Within HSE06@PBE, t-ZrO₂ (+2% biaxial strain in (110), no Poisson relaxation) is found to have a calculated band gap of 6.03 eV. As measured, unstrained ZrO2 (tetragonal, P42/nmc) has a band gap of 5.8 eV.
BaSnO₃ (Imma, no. 74) (uniaxially strained by -1.6% along [001]) was studied in rSCAN, where its calculated band gap equals 1.66 eV. In the lab, unstrained BaSnO3 (cubic perovskite, Pm-3m) shows a band gap of 2.97 eV (single crystal, 300 K, STEM-EELS).
Sn₂SSe (Pmn2₁, no. 31) (under biaxial strain of -1.5% in the (010) plane) was studied in DFT-HSE06, where its calculated band gap equals 0.77 eV.
Co₁₁Pd₃ (P3m1, no. 156) (under biaxial strain of +2.4% in the (0001) plane) was studied in DFT-PBE, where its calculated band gap equals 0.00 eV.
Within PBE0@PBE, In₃GaO₆ (R3, no. 146) (+3% biaxial strain in (0001), no Poisson relaxation) is found to have a calculated band gap of 2.80 eV.
Within HSE06+D3(BJ), AuI (P6₃mc, no. 186) is found to have a calculated band gap of 0.71 eV.
Within DFT-r2SCAN, HfNb₂O₆ (C2, no. 5) (lattice fixed to that of HfTi₂O₆) is found to have a calculated band gap of 0.00 eV.
Within RPBE, TaW2Mo (P2/m) (+1.5% biaxial strain in the (001) plane) is found to have a calculated band gap of 0.00 eV.